First-principles data

| formula | space group | case | method | remark | net spin moment [μB/atom] | experiment |
|---|---|---|---|---|---|---|
| RuFe2Pt intermetallic | P4/mmm | biaxially strained by +0.5% in the (001) plane | PBEsol | - | 0.00 | - |
| NaBaVO4 (sodium barium vanadium oxide) | P3m1 | - | PBE+U | - | 0.00 | - |
| brunogeierite (GeFe2O4) | - | - | HSE06 | - | 1.14 | - |
| Rb2Cr2Sb2O7 | C2/m | - | r2SCAN | - | 0.00 | - |
| Ba3InFeO6 | R-3c | - | PBE+U | - | 0.00 | - |
| KCrO2 (potassium chromium oxide) | C2/m | - | SCAN | - | 0.00 | - |
| Fe2CoAl intermetallic | P4/mmm | - | r2SCAN | - | 1.62 | - |
| CeTi2Sn2Sb | P4mm | on the lattice of CeTi2Ge2Sb | PBEsol | - | 0.11 | - |
| GdScFe4 intermetallic | F-43m | at 12 GPa | PBE | not the ground state | 2.01 | - |
| CsNb2VO8 | P-3 | - | r2SCAN | - | 0.00 | - |
| NbAlCoNi intermetallic | Pmmm | in the NbRuCoNi lattice | PBE | - | 0.00 | - |
| Cr2CO | R-3m | in the V2CO lattice | PBE | - | 0.76 | - |
| ScCo3P2 (scandium cobalt phosphide) | P6/mmm | +3.6% [1-100]/[0001] shear strain | r2SCAN | - | 0.02 | - |
| MnCoB2 (manganese cobalt boride) | Pmn21 | uniaxially strained by +2.4% along [001] | PBE | - | 0.49 | unstrained Co0.5Mn0.5B (alloy, Pnma): saturation moment per atom = 0.4245 μB (VSM) |
| La3FeAl2O9 (lanthanum iron aluminum oxide) | Cmmm | biaxially strained by +1.5% in the (001) plane | PBEsol | doubtful | 0.27 | - |
| VC | P-6m2 | +1% biaxial strain in the (0001) plane | PBEsol | - | 0.28 | - |
| NbFeCoSi (niobium iron cobalt silicide) | F-43m | uniaxially strained by +1.5% along [110] | PBEsol | - | 0.49 | - |
| Ba5Mn2SbO10 | I4/mmm | - | PBE+U | - | 0.40 | - |
| Rb3Mn2NiF9 (rubidium manganese nickel fluoride) | P63/mmc | - | PBE+U | - | 0.00 | - |
| VNbS4 | - | sheet, +1% uniaxial strain along a shortest lattice vector | WC | - | 0.25 | - |
| VMoS2Se2 | P-6m2 | (0001)-plane biaxial strain: +2.4%, cell clamped out of plane | PBE+D3(BJ) | - | 0.15 | - |
| PtNi2 | I4/mmm | - | PBE | - | 0.56 | - |
| Mn2NiAuSb2 (manganese nickel gold antimonide) | R3m | - | vdW-DF-cx | - | 1.50 | - |
| CoPdAuIn intermetallic | F-43m | at 4 GPa | r2SCAN+rVV10 | - | 0.52 | - |